{"compound": "VNi3 intermetallic", "space_group": "Pmmn", "expt.": "VNi3 (I4/mmm): volume = 11.31 Å³/atom (diffraction)", "method": "DFT (LDA)", "average volume per atom [A^3/atom]": 10.4}